| Crystal | Symmetry | Functional | Volume [Å3/atom] | experiment |
|---|---|---|---|---|
| In3AlCd2O8 | R-3m, #166 | HSE | 13.0 | - |
| Ag2SiAs2 | I-42d | HSE | 20.7 | - |
| Bi2ZnBa2 | Ibam, #72 | GGA-PBEsol | 36.4 | volume 36.96 Å³/atom (200 K, diffraction) |
| Rh2Si | Pnma, #62 | r²SCAN | 13.1 | - |
| zinc-blende CdSe | F-43m | r²SCAN | 28.9 | CdSe (P63mc): volume 28.05 Å³/atom (diffraction) |
| Fe6Pd | C2/m, #12 | EAM (force field) | 12.0 | - |
| LiAs | P21/c, #14 | WC | 17.8 | volume 18.01 Å³/atom (diffraction) |
| SnGaBa2As | P21/m, #11 | PET-MAD-S 1.6 (machine-learned potential) | 36.1 | - |
| Ni3Fe4 | R3m, #160 | r²SCAN | 11.4 | - |
| Pb8Sc3Zr5 | Cm, #8 | GGA-PBEsol | 24.1 | - |
| Ca4SrBaP4 | C2/m, #12 | LDA | 27.9 | - |
| In3Ag3Y3Sr2Ba | Imm2, #44 | GGA-PBEsol | 27.6 | - |